MnAlGe (P4/nmm): calculated and measured properties

Band gap
- measured: 0 eV (metallic, no gap)
- calculated, DFT (PBE): 0.42 eV

Volume
- measured: 15.15 Å³/atom (diffraction)
- calculated, DFT (PBE): 13.29 Å³/atom

Net moment
- measured: 0.567 μB/atom (extrapolated to 0 K, by magnetisation measurements, on a single crystal)
- calculated, DFT (PBE): 0 μB/atom

Density
- measured: 5.65 g/cm³ (tetragonal)
- calculated, DFT (PBE): 6.44 g/cm³